When Cd3In2O8Si [Cm, no. 8] (+2% biaxial strain in the (100) plane, other dimensions held) is calculated with DFT-PBE, the calculated band gap is 0.15 eV.
We ran MEAM (force field) on AlMg [P2/m, no. 10] (+1% uniaxial strain along [001]) and found that its energy relative to the unstrained cell is 0.426 meV/atom and its uniaxial stress, positive in tension is 0.684 GPa.
We ran DFT-r2SCAN on O2SZn3 [Cmc2_1, no. 36] and found that its lattice constant a is 10.32 Å, its lattice constant b is 5.880 Å, its lattice constant c is 5.545 Å, its density is 5.138 g/cm³ and its mean distance to the nearest neighbour is 2.042 Å.
When N7Sc5Y2 [R-3m, no. 166] is calculated with DFT-r2SCAN, the lattice constant a is 3.270 Å, the lattice constant c is 56.06 Å, the density is 4.803 g/cm³, the mean distance to the nearest neighbour is 2.299 Å, the shortest distance from N to its first shell of neighbours is 2.285 Å and the longest distance from N to its first shell of neighbours is 2.380 Å.
We ran DFT-HSE06 on Cd2SeTe [P3m1, no. 156] (+3% biaxial strain in the (0001) plane) and found that its calculated band gap is 0.88 eV.
When Al3N4Sc [P3m1, no. 156] (at 8 GPa) is calculated with DFT-PBEsol (remark: without LO-TO splitting), the top optical phonon is 829 cm-1.
We ran DFT-r2SCAN on CoFe3Ni5Pt3 [Pmmm, no. 47] and found that its density of states within about 0.4 eV of the Fermi level is 0.538 states/eV per atom, its spin polarisation near the Fermi level is -45.28 % and its largest spin moment on one atom is 3.311 μB.
When Mo3Se8W [Pmm2, no. 25] (+0.75% uniaxial strain along [100]) is calculated with GFN1-xTB (tight binding) (remark: doubtful: it relaxed to a cell whose proportions differ from the given one's by over 8%), the calculated smallest direct gap is 1.207 eV.
We ran DFT-PBEsol on CHf2N4Zr3 [R-3m, no. 166] (+1% biaxial strain in the (0001) plane, other dimensions held) and found that its density of states within about 0.2 eV of the Fermi level is 0.321 states/eV per atom, its energy relative to the unstrained cell is 4.302 meV/atom and its mean in-plane stress, positive in tension is 6.035 GPa.
When In4PSb3 [P-43m, no. 215] (+1.5% uniaxial strain along [110]) is calculated with AM05, the energy relative to the unstrained cell is 1.317 meV/atom and the uniaxial stress, positive in tension is 0.896 GPa.
We ran SevenNet-0+D3(BJ) (machine-learned potential) on trigonal cesium antimony chloride [P321, no. 150] (-2.25% biaxial strain in the (11-20) plane, other dimensions held) (remark: doubtful) and found that its energy relative to the unstrained cell is 2.961 meV/atom and its mean in-plane stress, positive in tension is -0.682 GPa.
When CsHfF3 [Pm-3m] is calculated with DFT-r2SCAN, the density of states within about 0.2 eV of the Fermi level is 0.871 states/eV per atom.
We ran DFT-PBEsol on potassium iodide [Fm-3m, no. 225] and found that its shear modulus (Hill average) is 6.16 GPa, its Young's modulus (Hill average) is 15.83 GPa, its elastic constant C11 is 29.80 GPa, its elastic constant C12 is 3.49 GPa and its elastic constant C44 is 3.50 GPa. When it is measured, the shear modulus is 6.21 GPa, the Young's modulus is 14 GPa, the C11 is 27.6 GPa (NaCl structure, single crystal, 298 K, adiabatic, ultrasonic), the C12 is 4.3 GPa (adiabatic) and the C44 is 3.73 GPa (NaCl type, single crystal, 298 K).
We ran DFT-PBEsol on Ag2F5Li3 [I4/mmm, no. 139] (at 6 GPa) and found that its change in volume is -6.839 %.
When wurtzite aluminum antimonide [P6_3mc, no. 186] (+2.4% biaxial strain in the (11-20) plane) is calculated with DFT-PBEsol, the energy relative to the unstrained cell is 11.20 meV/atom and the mean in-plane stress, positive in tension is 2.516 GPa.
When BN2Sb [P-62m, no. 189] is calculated with rev-vdW-DF2, the calculated band gap is 0.00 eV.
We ran DFT-PBEsol on alpha-titanium(III) oxide (remark: doubtful) and found that its density of states within about 0.2 eV of the Fermi level is 0.425 states/eV per atom.
We ran rigid-ion Morse (force field) on CaO6Sn2Sr [P4/mmm, no. 123] and found that its volume is 13.2 Å³/atom.
We ran PET-MAD-S 1.6 (machine-learned potential) on Si6C5Ge [P3m1] (remark: doubtful: it includes the strain energy of another functional's geometry) and found that its energy of formation is -0.08 eV/atom.
When tetragonal PbTiO3 [P4mm] (+1.2% uniaxial strain along [001]) is calculated with SevenNet-l3i5 (machine-learned potential), the energy relative to the unstrained cell is 0.204 meV/atom and the uniaxial stress, positive in tension is 0.390 GPa.
When SeTeW [P6_3mc, no. 186] is calculated with DFT (LDA), the volume is 21.7 Å³/atom.
When hcp Pd [P63/mmc] (at 6 GPa) is calculated with SevenNet-0 (machine-learned potential), the volume is 15.0 Å³/atom. As measured, Pd (Fm-3m) at ambient pressure has a volume of 14.75 Å³/atom (diffraction).
We ran Tersoff (force field) on hexagonal-diamond germanium and found that its elastic constant C44 is 53.62 GPa, its Poisson's ratio (Hill average) is 0.195, its Vickers hardness (empirical estimate) is 8.770 GPa, its longitudinal speed of sound in a polycrystal is 5.362 km/s, its transverse speed of sound in a polycrystal is 3.301 km/s and its elastic Debye temperature is 383.4 K. In experiments on Ge (Fd-3m), the Poisson's ratio is 0.28, the microindentation hardness is 800 kgf/mm² (single crystal), the longitudinal speed of sound is 5.41 km/s, the transverse speed of sound is 3.1 km/s (293 K) and the Debye temperature is 374 K.
When Cd6S3Se2Te [Cm, no. 8] (-0.5% uniaxial strain along [001]) is calculated with PBE+D4, the mean electron mass is 0.09 m_e.
When S3SnTeW [P3m1, no. 156] is calculated with PBE+D3(BJ), the energy of formation is -0.31 eV/atom.
We ran DFT-PBEsol on Co2GeNi2Si3 [Pm, no. 6] and found that its volume is 11.9 Å³/atom.
We ran PBE+SOC on Mo [Im-3m] and found that its volume is 15.8 Å³/atom. In experiments on Mo (Im-3m), the volume is 15.59 Å³/atom (diffraction).
When HfO8Ti2W [Pm, no. 6] is calculated with SevenNet-0 (machine-learned potential), the volume is 11.6 Å³/atom.
When Co3MoRu3W [P-6m2, no. 187] (at 5 GPa) is calculated with DFT-PBEsol, the calculated band gap is 0.00 eV.
We ran DFT-PBEsol on a sheet of tungsten ditelluride (+1% uniaxial strain in its plane, at right angles to a shortest lattice vector) and found that its work function is 4.46 eV.
When a sheet of germanium phosphide (+2.4% biaxial strain in its plane) is calculated with GLLB-SC (remark: doubtful), the hole mass (harmonic mean over directions) is 0.789 m_e.
We ran DFT-r2SCAN on S3SeZn4 [P-43m, no. 215] and found that its volume is 20.3 Å³/atom.